According to DFT-PBEsol, B4PAs2Sb (Pmm2) (+1% biaxial strain in the (100) plane) has a V/N of 14.3 Å³/atom.
At the SevenNet-0+D3(BJ) (machine-learned potential) level, RhAlI6 (C2) shows a V/N of 32.9 Å³/atom.
At the DFT-PBEsol level, KSeO$_4$ (P-1) shows a V/N of 17.6 Å³/atom.
At the DFT-r2SCAN level, Y$_2$RuNi (P4/mmm) shows a V/N of 19.4 Å³/atom.
According to DFT-HSE06, Ag2CdHfSe2Te2 (Fmm2) has a V/N of 31.0 Å³/atom.
According to PET-MAD-S 1.6 (machine-learned potential), RbNaHgF$_6$ (P312) has a V/N of 19.5 Å³/atom.
According to N12, Zn3Hg2Te5 (R3m) has a V/N of 31.0 Å³/atom.
According to DFT-PBEsol, TiMn$_2$Ga (Fm-3m) (+1.2% equibiaxial strain in (001)) (remark: doubtful) has a V/N of 12.7 Å³/atom.
At the rigid-ion Morse (force field) level, zirconium germanate (ZrGeO$_4$) (I4$_1$/a) (-1.6% equibiaxial strain in (100)) shows a V/N of 10.3 Å³/atom. In the lab, unstrained ZrGeO4 (I41/a) shows a volume of 10.41 Å³/atom (diffraction).
According to HISS, Nb$_3$N (R-3c) has a V/N of 14.6 Å³/atom.
According to DFT-PBEsol, CoPt$_7$ (Fm-3m) has a V/N of 14.6 Å³/atom.
According to PET-OMat-S (machine-learned potential), B3As2Sb (I-4m2) (at 2.5 GPa) has a V/N of 15.1 Å³/atom.
At the DFT-r2SCAN level, Cs$_4$Ba$_3$SrBi$_4$ (I-42m) shows a V/N of 54.5 Å³/atom.
According to PET-OMat-S (machine-learned potential), NbV$_3$Pd$_8$ (C2/m) has a V/N of 14.8 Å³/atom.
At the r2SCAN-L level, YCO$_3$F (P-62m) shows a V/N of 10.8 Å³/atom.
According to DFT (LDA), CsYS$_2$O$_8$ (P-3m1) has a V/N of 17.1 Å³/atom.
At the optPBE-vdW level, Ba$_3$NAs (P6$_3$/mmc) shows a V/N of 31.0 Å³/atom.
According to DFT-PBEsol, InAl$_3$As$_2$Sb$_2$ (Cm) has a V/N of 27.1 Å³/atom.
According to DFT-PBEsol, AgCuIn$_4$ (P4/mmm) has a V/N of 21.9 Å³/atom.
At the DFT-r2SCAN level, KAg$_2$PS$_4$ (I-42m) shows a V/N of 22.6 Å³/atom. When KAg2PS4 (I-42m) is measured, the volume is 22.56 Å³/atom (diffraction).
At the SevenNet-0 (machine-learned potential) level, Ir2PdZn3 (Cmmm) shows a V/N of 14.2 Å³/atom.
According to DFT-r2SCAN, MgZnO$_2$ (R3m) (-1.5% equibiaxial strain in (0001)) has a V/N of 11.6 Å³/atom.
According to DFT-PBEsol, Y$_3$In$_2$Al (P4/mmm) has a V/N of 24.5 Å³/atom.
At the SevenNet-0 (machine-learned potential) level, Zr2VWCo2Si4 (C222) shows a V/N of 14.9 Å³/atom.